Computed values

At the r2SCAN level, ZrMoSi₄ [P2] (+1.6% equibiaxial strain in (010), other strain components zero) shows a DOS within ~0.4 eV of E_F of 0.264 states/eV per atom, an energy relative to the unstrained structure of 8.945 meV atom⁻¹ and an average in-plane stress (tensile positive) of 5.840 GPa.
According to r2SCAN, HfSSe [C2/m] (remark: doubtful: it includes the strain energy of another functional's geometry) has an E_form of -1.67 eV per atom.
At the LDA level, ordered GaTe₀.₂₅Se₀.₅S₀.₂₅ [P3m1] (P3m1 site ordering, fraction of unlike pairs = 12%) (remark: doubtful: it includes the strain energy of another functional's geometry) shows an E − E(P3m1 order, 25% unlike pairs) of -0.045 meV atom⁻¹.
According to CHGNet 0.3.0 (machine-learned potential), CoPtAl₂ [P4/mmm] (biaxially strained by -1% in the (001) plane) has a mean atomic volume of 13.1 Å³ per atom.
According to PBEsol, SrLaScO4 [I4mm] (on the lattice of SrLaAlO4) (remark: without LO-TO splitting) has a highest Γ-point phonon frequency of 842 cm⁻¹.
According to PBEsol, Fe₂NiSi [F4̄3m] (under 10 GPa pressure) has a net magnetization of 1.07 Bohr magnetons per atom. In experiments on Fe2NiSi (inverse Heusler, Hg2CuTi type, F-43m) at ambient pressure, the saturation moment per atom is 1.025 μB (SQUID magnetometry).
According to r2SCAN, TaSiGe₂ [P4̄m2] has a crystal density of 6.345 g/cc, an average nearest-neighbor distance of 2.442 Å, an a of 3.924 Å, a lattice constant c of 24.08 Å and an average of the 4 shortest interatomic distances from the Ta site of 2.537 Å.
According to PBE, Fe2PI [P-6m2] has an a of 3.571 Å, a lattice constant c of 6.331 Å, a crystal density of 6.401 g/cc and an average nearest-neighbor distance of 2.415 Å.
At the MACE-MPA-0 (machine-learned potential) level, tungsten mononitride [P6₃mc] shows a mean atomic volume of 12.0 Å³ per atom. In experiments on WN (P-6m2), the volume is 10.23 Å³/atom (diffraction).
At the PBE level, ordered CdS₀.₅Se₀.₃₇₅Te₀.₁₂₅ [Pm] (+2% strain applied along the [001] axis) shows a mean atomic volume of 28.8 Å³ per atom.
At the PBE level, ordered Zr₀.₅Ti₀.₅Si₂ [F222] (ε = +2.4% along [100], all other strain components zero) shows a DOS within ~0.2 eV of E_F of 0.359 states/eV per atom, an energy relative to the unstrained structure of 7.465 meV atom⁻¹ and a uniaxial stress (tension positive) of 6.400 GPa.
According to MACE-MPA-0 (machine-learned potential), AlH3 [R-3c] (-1.6% biaxial strain in the (0001) plane) has a mean atomic volume of 8.7 Å³ per atom. In experiments on unstrained AlH3 (Pnnm), the volume is 9.52 Å³/atom (293 K, diffraction).
At the PBE level, Zr₂TiNiSi₄ [Pm] (biaxially strained by -1.5% in the (100) plane) shows an a of 5.264 Å, a unit cell dimension b of 3.700 Å, a lattice constant c of 6.359 Å, a crystal density of 5.410 g/cc, an average nearest-neighbor distance of 2.504 Å and a minimum distance from Ni to its nearest neighbors of 2.400 Å.
At the LDA level, SbHF₂ [P4/mmm] shows a mean atomic volume of 19.3 Å³ per atom.
At the PBEsol level, Mn2PtGa [Pmmm] (-1% uniaxial strain along [010]) shows a longest Mn–neighbour distance in the first coordination sphere of 2.756 Å and an average strain perpendicular to the loading direction of 0.378 %.
At the MACE-MPA-0 (machine-learned potential) level, Sn5Si3 [P-43m] (on the lattice of Sn5Ge3) shows an incompressibility of 41 GPa.
According to PET-OMat-S (machine-learned potential), MgFeO₂ [R3̄m] (biaxially strained by +1.6% in the (0001) plane) has a mean atomic volume of 10.3 Å³ per atom.
According to PET-OMat-S (machine-learned potential), Ni₃AgCuIn [P6̄m2] has a mean atomic volume of 13.9 Å³ per atom.
According to rVV10, TaVP₂ [Imm2] has a calculated energy gap of 0.00 eV.
According to PBEsol, Be₂RuPt [P4/mmm] (under 6 GPa pressure) has a wavenumber of the lowest-lying optical phonon at the Brillouin zone centre (negative if imaginary) of 121.7 cm⁻¹.
According to GFN1-xTB (tight binding), a sheet of W3S4Se2 (+4.5% biaxial strain in its plane) has an energy relative to the unstrained structure of 46.88 meV atom⁻¹ and a mean in-plane 2D stress (positive = tensile) of 5.085 N/m.
According to PBEsol, SnSiGe2 [Pm] (+1% uniaxial strain along [001]) has a mean atomic volume of 24.8 Å³ per atom.
According to PBE, ordered Sc₀.₅Ga₀.₅N [R3̄m] has a crystal density of 5.586 g/cc, an average nearest-neighbor distance of 2.186 Å, an a of 3.137 Å, a lattice constant c of 14.93 Å and an average of the 6 shortest interatomic distances from the Ga site of 2.174 Å.
According to PBE+D4, orthorhombic tridymite (silicon dioxide) [C222₁] (+4.5% strain applied along the [010] axis) has a calculated energy gap of 6.21 eV. As measured, unstrained SiO2 (quartz, P3121) has a band gap of 9.0 eV (approximate).
At the r2SCAN level, alpha-Zr [P63/mmc] shows a DOS within ~0.2 eV of E_F of 0.887 states/eV per atom.
According to HSE06@PBE, Ba3Sn2As4 [P21/c] (+3.6% uniaxial strain along [001]) has a calculated min. direct gap of 1.317 eV.
At the PBEsol level, ordered Sn₀.₅Ge₀.₅Se₀.₅Te₀.₅ [P4mm] (-1.5% strain applied along the [100] axis) shows a mean atomic volume of 26.8 Å³ per atom.
According to r2SCAN, MgZn₂O₃ [P3m1] has a mean atomic volume of 11.8 Å³ per atom.
According to PET-MAD-S 1.6 (machine-learned potential), HfMoN2 [P-6m2] (-1% biaxial strain in the (0001) plane) has a mean atomic volume of 10.4 Å³ per atom.
At the rev-vdW-DF2 level, CuSe [P4/nmm] shows a mean atomic volume of 18.9 Å³ per atom. In the lab, CuSe (P63/mmc) shows a volume of 19.31 Å³/atom (diffraction).
According to LDA, CuAu-ordered Ga₀.₅Al₀.₅N [P4̄m2] has a mean atomic volume of 10.7 Å³ per atom.
According to HSEsol, GaInO₃ [P6₃/mmc] has a calculated min. direct gap of 3.054 eV. Measurements on GaInO3 (β-Ga2O3 type, C2/m) find a band gap of 3.3 eV (approximate).